{"compound": "orthorhombic KP2N3F2", "space_group": "No. 30", "method": "HSE06", "computed E_g^dir [eV]": 6.34}
{"compound": "TlSbAs4S2", "space_group": "Pc", "method": "HSE06", "computed E_g^dir [eV]": 1.32}
{"compound": "monoclinic Hf(CN2)2", "space_group": "No. 12", "method": "HSE06", "computed E_g^dir [eV]": 3.54}
{"compound": "Mn2SeS", "space_group": "R-3m", "method": "HSE06", "computed E_g^dir [eV]": 3.15}
{"compound": "monoclinic SrBi2O4", "space_group": "No. 12", "method": "HSE06", "computed E_g^dir [eV]": 3.84}
{"compound": "hexagonal antiperovskite Ba3BiN", "method": "r2SCAN+rVV10", "computed E_g^dir [eV]": 1.07}
{"compound": "tetragonal RbZn4As3", "space_group": "No. 123", "method": "HSE06", "computed E_g^dir [eV]": 0.69, "expt.": "band gap = 0.58 eV (polycrystal, Arrhenius fit of intrinsic resistivity above 595 K)"}
{"compound": "tetragonal Li2BaSiTe4", "space_group": "No. 121", "method": "r2SCAN", "computed E_g^dir [eV]": 1.07, "computed E_gap with SO coupling [eV]": 1.05}
{"compound": "Ga2SiO5", "space_group": "P-1", "method": "PBE0", "computed E_g^dir [eV]": 6.42, "mass density [g/cm^3]": 5.11}
{"compound": "orthorhombic CaPbTi2O6", "space_group": "No. 26", "method": "HSE06", "computed E_g^dir [eV]": 3.41, "computed E_gap with SO coupling [eV]": 3.23}
{"compound": "tetragonal Li3AgTe2", "space_group": "No. 115", "method": "HSE06", "computed E_g^dir [eV]": 2.64}
{"compound": "Ra2SrI6", "space_group": "I4/mmm", "method": "HSE06", "computed E_g^dir [eV]": 4.37}
{"compound": "monoclinic Ba(IO3)2", "space_group": "No. 8", "method": "HSE06", "computed E_g^dir [eV]": 4.33}
{"compound": "rhombohedral Cu2ZrBr6", "space_group": "No. 148", "method": "HSE06", "computed E_g^dir [eV]": 2.77}
{"compound": "hexagonal KCd(CO3)F", "space_group": "No. 188", "method": "r2SCAN", "computed E_g^dir [eV]": 3.70, "expt.": "KCd(CO3)F (P-6m2): optical gap = 5.11 eV (powder, diffuse reflectance)"}
{"compound": "tetragonal Na4Mg4Bi3Sb", "space_group": "No. 99", "method": "HSE06", "computed E_g^dir [eV]": 1.00}
{"compound": "orthorhombic ZnSnP2", "space_group": "No. 26", "method": "HSE06", "computed E_g^dir [eV]": 1.41, "mass density [g/cm^3]": 4.49, "formation energy ΔE_cp relative to the most competing phases [meV atom⁻¹]": 9, "expt.": "ZnSnP2 (chalcopyrite, I-42d): band gap = 1.66 eV (at Γ), density = 4.52 g/cm³ (298 K, X-ray)"}
{"compound": "triclinic Cd2B5O9I·H2O", "space_group": "No. 1", "method": "HSE06", "computed E_g^dir [eV]": 4.58}
{"compound": "monoclinic LaSiP3", "space_group": "No. 14", "method": "HSE06", "computed E_g^dir [eV]": 1.58}
{"compound": "Tl2PdCl6", "space_group": "Fm-3m", "method": "HSE06", "computed E_g^dir [eV]": 1.71}
{"compound": "rhombohedral CsF3", "space_group": "No. 166", "method": "r2SCANh", "computed E_g^dir [eV]": 4.02, "mass density [g/cm^3]": 4.10}
{"compound": "orthorhombic Zn2NBr", "space_group": "No. 33", "method": "HSE06", "computed E_g^dir [eV]": 3.38, "expt.": "band gap = 3.28 eV"}
{"compound": "tetragonal AcSnO2Br", "space_group": "No. 107", "method": "r2SCAN", "computed E_g^dir [eV]": 2.95}
{"compound": "cubic KTaO3", "method": "HSE06+D3", "computed E_g^dir [eV]": 4.28, "mass density [g/cm^3]": 7.17, "formation energy ΔE_cp relative to the most competing phases [meV atom⁻¹]": -96, "expt.": "smallest direct gap = 4.35 eV (single crystal, spectroscopic ellipsometry), density = 7.022 g/cm³ (cubic perovskite, calculated from crystal structure)"}
{"compound": "tetragonal K2CaSnTe4", "space_group": "No. 121", "method": "HSE06", "computed E_g^dir [eV]": 1.75, "computed E_gap with SO coupling [eV]": 1.64}
{"compound": "KBe2Br3Cl2", "space_group": "C2", "method": "HSE06", "computed E_g^dir [eV]": 6.40}
{"compound": "orthorhombic Ba2BeTiO5", "space_group": "No. 44", "method": "HSE06", "computed E_g^dir [eV]": 3.56}
{"compound": "tetragonal RbInTe2", "space_group": "No. 140", "method": "HSE06", "computed E_g^dir [eV]": 2.17, "computed E_gap with SO coupling [eV]": 1.58}
{"compound": "orthorhombic Cs4BaI6", "space_group": "No. 71", "method": "HSE06", "computed E_g^dir [eV]": 4.58}
{"compound": "trigonal BaInGeH", "space_group": "No. 156", "method": "HSE06", "computed E_g^dir [eV]": 0.79}
{"compound": "CuAlSi2As4", "space_group": "Pc", "method": "HSE06", "computed E_g^dir [eV]": 1.59, "mass density [g/cm^3]": 4.37, "formation energy ΔE_cp relative to the most competing phases [meV atom⁻¹]": 9}
{"compound": "Ca2PbO4", "space_group": "Pbam", "method": "HSE06", "computed E_g^dir [eV]": 3.02}